Simulation summary

Formula & Space group & Case & expt. & Method & Result \\
\hline
Ga$_{2}$NiSc(170) surface & #63 & spin polarisation off & - & r2SCAN & electron work function 3.66 eV \\
HfAs$_{2}$O$_{5}$ & #60 & - & - & r2SCAN & Fröhlich α$_{h}$ 2.60; large hole polaron binding energy 193.7 meV; Fröhlich polaron mass for holes 2.079 m_0; optical dielectric constant entering the Fröhlich polaron model 4.15; static dielectric constant used in the polaron calculation 13.0; mean longitudinal optical phonon energy ħω_LO 71 meV \\
Mg2ScTe4 & R-3m & - & - & r²SCAN+rVV10 & total magnetic moment per atom 0.00 μB per atom \\
alumina & #14 & - & Al2O3 (R-3c): volume 8.50 Å³/atom (diffraction) & r2SCAN & cell volume per atom 9.2 Å³ per atom \\